AlGaO3 in Cm, 1 + 1 superlattice by PBEsol -> mean distance from Al to its 4 nearest neighbours 1.769 Å, mean distance from Ga to its 4 nearest neighbours 1.851 Å
PbSSnTe in R3m by PBEsol -> formation energy -0.40 eV per atom
ordered Ba0.5Sr0.5PtAs in P-3m1, SL with (m, n) = (3, 3) by LDA -> volume 23.8 Å³ per atom
InTe, freestanding sheet by r2SCAN+D3(BJ) -> electron affinity 3.76 eV
ClZr, freestanding sheet, double layer, interlayer rotation 180°, Cl at the Zr top site by PBE+D2 -> work function 3.89 eV
Zn2PI, sheet, two layers, parallel, I over P by PBE+D3(BJ) -> lattice constant a 4.034 Å, mean distance to the nearest neighbour 2.406 Å, height between the outermost atoms 11.38 Å, spacing of the two layers' centres 7.562 Å
Sn2CSi in P-4m2 by PBEsol -> calculated band gap 0.00 eV
CoMnNiPd in Pmmm by PBEsol -> magnetic moment 1.38 μB per atom
ordered GaSe0.5S0.5, freestanding sheet, bilayer, parallel stacking, Se over S by optB88-vdW (remark: doubtful) -> electron affinity 4.60 eV
ordered Mo0.5W0.5SeTe in P-6m2, SL with (m, n) = (1, 1) by optB88-vdW (remark: doubtful: it includes the strain energy of another functional's geometry) -> formation energy -0.23 eV per atom
O6Pb2RuZr in R3m by PBEsol -> density of states within about 0.4 eV of the Fermi level 0.315 states/eV per atom, spin polarisation near the Fermi level -60.41 %, largest spin moment on one atom 1.061 μB
ordered SnS0.25Se0.5Te0.25 in Pmmm by HSEsol -> calculated band gap 0.00 eV
Al4NiRhRu2 in Pmm2 by PET-OMat-S (machine-learned potential) -> volume 13.2 Å³ per atom
PdIr in P-3m1, 2 + 2 superlattice by PET-OMAD-S (machine-learned potential) -> volume 14.3 Å³ per atom
MoSe2, freestanding sheet, bilayer, 180° twist, Se above a hollow site by r2SCAN+rVV10 -> electron affinity 4.00 eV
TaNbCN in P3m1, 3 + 3 superlattice by PBEsol -> formation energy -0.81 eV per atom
S2Se2TaW in P-6m2, SL with (m, n) = (2, 2) by r2SCAN (remark: doubtful) -> density of states within about 0.4 eV of the Fermi level 0.370 states/eV per atom
GeHfO8Zr2 in P1, SL with (m, n) = (2, 2) by PBE -> calculated band gap 3.51 eV
MnP in Pnma by PBEsol -> volume 11.5 Å³ per atom; vs experiment: volume = 12.34 Å³/atom (diffraction)
Ge2S5SbSc, freestanding sheet, 2L, θ = 180°, S atop S by r2SCAN+rVV10 -> calculated band gap 0.00 eV
Cd4SSe2Te in Pmmm by MACE-MPA-0 (machine-learned potential) -> volume 24.3 Å³ per atom
romarchite (OSn) by PBE+D3(BJ) -> lattice constant a 3.838 Å, lattice constant c 4.748 Å, density 6.396 g/cm³, mean distance to the nearest neighbour 2.243 Å, mean distance from Sn to its 4 nearest neighbours 2.243 Å; vs experiment: a = 3.796 Å (litharge type (B10)), density = 6.53 g/cm³ (specific gravity)
Fe2Ge2Tm in I4/mmm by PBE -> magnetic moment 0.74 μB per atom
BaO6RuSrTi in P4/mmm, SL with (m, n) = (2, 2) by LDA (remark: doubtful) -> density of states within about 0.4 eV of the Fermi level 0.380 states/eV per atom, largest spin moment on one atom 0.041 μB